Calculated properties

With DFT (r2SCAN), we obtain for YLiOS [P3m1] a hole mass (harmonic mean over directions) of 0.869 m_e.
Calculations on Hf2N2O [Cc] with DFT-PBEsol yield a hole mass (harmonic mean over directions) of 1.017 m_e.
Calculations on ordered Ge0.5Si0.5CrTe3 [R3] with rVV10 yield a hole mass (harmonic mean over directions) of 0.753 m_e, a shear modulus (Hill average) of 17.37 GPa, a Young's modulus (Hill average) of 44.09 GPa, an elastic constant C11 of 91.83 GPa, an elastic constant C12 of 24.31 GPa and an elastic constant C13 of 15.26 GPa.
With DFT (r2SCAN), we obtain for ordered YSc0.5In0.25Ga0.25N2 [Cm] (-3.6% isotropic strain within the (001) plane) a hole mass (harmonic mean over directions) of 0.673 m_e.
With DFT-PBEsol, we obtain for SrPbZr2O6 [I-42m] (+1.5% isotropic strain within the (001) plane) a hole mass (harmonic mean over directions) of 1.632 m_e, an energy relative to the unstrained cell of 5.235 meV/atom and a mean in-plane stress, positive in tension of 3.988 GPa.
With DFT (r2SCAN), we obtain for ordered Cd0.5Zn0.5SiO3 [R3] (+3% isotropic strain within the (0001) plane) (remark: doubtful) a hole mass (harmonic mean over directions) of 2.735 m_e.
Calculations on LaBiAl2O6 [P4/nbm] with DFT-PBEsol yield a hole mass (harmonic mean over directions) of 1.017 m_e, a highest zone-centre vibration of the computed cell of 744.4 cm⁻¹ and an energy relative to the I-42m order of 3.831 meV/atom.
With DFT-PBE, we obtain for ordered SrHf0.5Ti0.5O3 [I4/m] (remark: doubtful) a hole mass (harmonic mean over directions) of 1.912 m_e.
Calculations on BiGaO3 [I4/mcm] with DFT-PBEsol (remark: doubtful) yield a hole mass (harmonic mean over directions) of 1.492 m_e.
With PBE+D3(BJ), we obtain for ordered In0.75Ga0.25Se0.75S0.25 [P3m1] ((0001)-plane biaxial strain: +1.5%, cell clamped out of plane) (remark: doubtful: the gap is so narrow that the bands may be inverted) a hole mass (harmonic mean over directions) of 0.107 m_e.
Calculations on Bi2ScAlO6 [P4/mmm] with DFT-PBE yield a hole mass (harmonic mean over directions) of 1.468 m_e.
With DFT-PBE, we obtain for In3GaAl2N6 [Cm] (-1% isotropic strain within the (100) plane) a hole mass (harmonic mean over directions) of 0.336 m_e, an energy relative to the unstrained cell of 2.228 meV/atom and a mean in-plane stress, positive in tension of -2.640 GPa.
With DFT (r2SCAN), we obtain for Ga2O3 [Ia-3] a hole mass (harmonic mean over directions) of 1.817 m_e.
With DFT (LDA), we obtain for a two-dimensional (2D) nanosheet of Ga3Se2S (remark: doubtful) a hole mass (harmonic mean over directions) of 3.890 m_e.
Experiment gives unstrained CsPbBr3 (Pnma) a hole mass of 0.26 m_e (angle-resolved photoelectron spectroscopy). Calculations on cubic cesium lead bromide (sheared by +0.75% between the [001] and [110] axes) with DFT-PBE yield a hole mass (harmonic mean over directions) of 0.181 m_e, an energy relative to the unstrained cell of 0.035 meV/atom and a shear stress of 0.032 GPa.
Calculations on a two-dimensional (2D) nanosheet of Bi2SeTe2 (in-plane uniaxial ε = +2%, ⊥ shortest lattice translation, other dimensions kept constant) with DFT (r2SCAN) yield a hole mass (harmonic mean over directions) of 0.566 m_e.
Calculations on LuScSi2O7 [C2] (+3.6% shear strain between [010] and [001]) with DFT (r2SCAN) (remark: doubtful) yield a hole mass (harmonic mean over directions) of 2.988 m_e.
With rev-vdW-DF2, we obtain for TaNbO5 [Pm] (under uniaxial strain of -1% in the [100] direction) (remark: doubtful) a hole mass (harmonic mean over directions) of 2.093 m_e.
With DFT-PBEsol, we obtain for ordered Cd0.4Zn0.6S0.8Se0.2 [R3m] a hole mass (harmonic mean over directions) of 0.323 m_e.
With DFT-PBE, we obtain for WTeMo2O12 [I4mm] (remark: doubtful) a hole mass (harmonic mean over directions) of 1.585 m_e.
Calculations on KMgSb [P4/nmm] (-3% isotropic strain within the (001) plane) with DFT (LDA) (remark: doubtful) yield a hole mass (harmonic mean over directions) of 0.465 m_e.
With DFT-PBEsol, we obtain for NaSbSe2 [R-3m] (remark: doubtful) a hole mass (harmonic mean over directions) of 0.659 m_e.
Calculations on AgAu3O2 [R-3m] with revPBE yield a hole mass (harmonic mean over directions) of 0.449 m_e.
Calculations on BaSrHfPbO6 [F-43m] (with the lattice vectors of BaSrHfTiO6) with DFT-PBE yield a hole mass (harmonic mean over directions) of 1.161 m_e.